Computed values

Calculations on a (111)-oriented surface of α-elemental iron (4.9 Å film) with DFT-PBE yield a spin polarization near the Fermi level of -34.86 % and a max. atomic spin moment m_s of 2.809 μ_B.

Calculations on a (100)-oriented surface of ferroelectric orthorhombic hafnium dioxide (10.5 Å film) with revPBE yield a computed smallest direct gap of 4.242 eV. Measurements on bulk HfO2 (monoclinic, P21/c) find a smallest direct gap of 5.61 eV (powder, 300 K, diffuse reflectance).